Simulation summary

As measured, BaZr0.5Sn0.5O3 (alloy, Pm-3m) has a band gap of 4.2 eV (UV-vis diffuse reflectance at room temperature). With DD-RSH-CAM, we obtain for Ba2ZrSnO6 (space group Fm-3m) a calculated energy gap of 7.36 eV.
Calculations on Al3Y2GaN6 (space group P-6m2) with HSE06 hybrid DFT yield a calculated energy gap of 1.99 eV.
Calculations on Sr2PdSn3 (space group Cm) with HSE06 hybrid DFT yield a calculated energy gap of 0.00 eV.
With B3LYP+SOC, we obtain for RbLiGeF6 (space group P312) a calculated energy gap of 8.84 eV.